rev-vdW-DF2 run on α-quartz-type gallium orthoarsenate in #152 finished: volume = 13.8 Å³/atom; vs experiment: volume 13.63 Å³/atom (293 K, diffraction)
DFT (r2SCAN) run on Na2Ti2Sb2O in #139 finished: volume = 20.4 Å³/atom; vs experiment: volume 20.40 Å³/atom (diffraction)